Within r2SCAN meta-GGA, Au$_{7}$AgCuSn$_{3}$ (#44) (-1.2% [010] uniaxial strain) is found to have a mean atomic volume of 18.4 Å3/atom.
Within DFT (PBEsol), Ba$_{2}$Cu$_{2}$AsSbF$_{2}$ (#99) is found to have a mean atomic volume of 21.1 Å3/atom.
Within r²SCAN+rVV10, CaIr$_{2}$Sn$_{7}$ (#139) is found to have a mean atomic volume of 23.1 Å3/atom.
Within vdW-DF-C09, In$_{7}$P$_{4}$As$_{3}$ (#160) is found to have a mean atomic volume of 27.2 Å3/atom.
Within PET-MAD-S 1.6+D3(BJ) (machine-learned potential), chalcopyrite CuBSe2 (I-42d) (-1.5% biaxial strain in the (001) plane) is found to have a mean atomic volume of 16.4 Å3/atom.
TaPt$_{3}$ (#221) ((110)-plane biaxial strain: -1%) was studied in DFT (PBEsol), where its mean atomic volume equals 15.3 Å3/atom. As measured, unstrained TaPt3 (Pmmn) has a volume of 15.39 Å³/atom (diffraction).
Within DFT (PBEsol), Heusler Ni$_{2}$CuSn ((111)-plane biaxial strain: -2%) is found to have a mean atomic volume of 12.5 Å3/atom. When unstrained Ni2CuSn (Fm-3m) is measured, the volume is 13.05 Å³/atom (diffraction).
Within HSE06 hybrid DFT, Be$_{2}$SnPbAs$_{4}$ (#82) (under 3 GPa pressure) is found to have a mean atomic volume of 21.6 Å3/atom.
Within DFT (PBEsol), MnCo$_{3}$Ni$_{2}$ (#38) is found to have a mean atomic volume of 10.2 Å3/atom.
Within DFT (PBEsol), NiPdSi (P4/nmm) is found to have a mean atomic volume of 12.4 Å3/atom.
Within r²SCAN+rVV10, M-diniobium pentoxide is found to have a mean atomic volume of 14.1 Å3/atom. Experimentally, it has a volume of 14.29 Å³/atom (diffraction).
CsNaOsO$_{4}$ (#82) (+1% [001] uniaxial strain) was studied in r2SCAN meta-GGA, where its mean atomic volume equals 23.4 Å3/atom.
Within PET-OMat-S (machine-learned potential), Al$_{3}$Ga$_{3}$N$_{3}$P$_{2}$As (#1) is found to have a mean atomic volume of 15.7 Å3/atom.
ordered InAs$_{0.2}$Sb$_{0.8}$ (#160) ((0001)-plane biaxial strain: +4.5%) was studied in DFT (PBEsol), where its mean atomic volume equals 35.4 Å3/atom.
V$_{3}$NbFe$_{2}$ (#123) was studied in DFT-LDA, where its mean atomic volume equals 12.4 Å3/atom.
Within r2SCAN meta-GGA, FeCo$_{2}$Al$_{3}$ (#139) (I4/mmm site ordering, fraction of unlike pairs = 67%) is found to have a mean atomic volume of 11.3 Å3/atom.
Within r²SCAN+rVV10, SnReS$_{2}$Se$_{2}$ (#6) (under 4 GPa pressure) is found to have a mean atomic volume of 20.0 Å3/atom.
Sn7S6Se (R-3) was studied in PET-MAD-S 1.6 (machine-learned potential), where its mean atomic volume equals 25.3 Å3/atom.
CaAuSb (#186) ((10$\bar{1}$0)-plane biaxial strain: +0.8%) was studied in WC, where its mean atomic volume equals 24.0 Å3/atom. Experiment gives unstrained CaAuSb (P63/mmc) a volume of 23.85 Å³/atom (diffraction).
PuAl$_{3}$ (#166) (+3.6% [11$\bar{2}$0] uniaxial strain) was studied in MACE-MPA-0 (machine-learned potential) (remark: not the ground state), where its mean atomic volume equals 19.8 Å3/atom.
Within r2SCAN meta-GGA, V5Pd (P4/mmm) is found to have a mean atomic volume of 13.6 Å3/atom.
Within SG4, zinc blende indium monoantimonide (#216) ((110)-plane biaxial strain: -0.8%) is found to have a mean atomic volume of 34.2 Å3/atom. As measured, unstrained InSb (F-43m) has a volume of 33.85 Å³/atom (diffraction).
Within DFT (PBEsol), Mg$_{3}$Al$_{2}$Se$_{6}$ (#146) is found to have a mean atomic volume of 26.1 Å3/atom.
Pb5Si10C (P3m1) was studied in r2SCAN meta-GGA, where its mean atomic volume equals 24.6 Å3/atom.
Within DFT (PBEsol), La$_{2}$AlGaO$_{6}$ (#148) is found to have a mean atomic volume of 11.2 Å3/atom.
Within DFT (PBEsol), Ba$_{3}$Mn$_{2}$O$_{3}$S$_{4}$ (#173) is found to have a mean atomic volume of 20.9 Å3/atom.
Ti$_{3}$Ta$_{2}$NbGe$_{4}$ (#38) ((001)-plane biaxial strain: +1%) was studied in DFT (PBEsol), where its mean atomic volume equals 16.1 Å3/atom.
Fe$_{6}$CN$_{2}$ (#162) was studied in SevenNet-0 (machine-learned potential), where its mean atomic volume equals 9.4 Å3/atom.
corundum-type gallium sesquioxide ((10$\bar{1}$0)-plane biaxial strain: +2.4%) was studied in HSE06 hybrid DFT, where its mean atomic volume equals 10.0 Å3/atom. Measurements on unstrained Ga2O3 (C2/m) find a volume of 10.44 Å³/atom (273 K, diffraction).
Within MACE-MPA-0 (machine-learned potential), ordered TiTa0.5Nb0.5CuAl5 (I4/mmm) is found to have a mean atomic volume of 15.3 Å3/atom.
MgLa$_{2}$FeO$_{6}$ (#12) (under 6 GPa pressure) was studied in PET-OMat-S (machine-learned potential), where its mean atomic volume equals 11.5 Å3/atom.
Within DFT-LDA, CaYSeS (R3m) is found to have a mean atomic volume of 21.8 Å3/atom.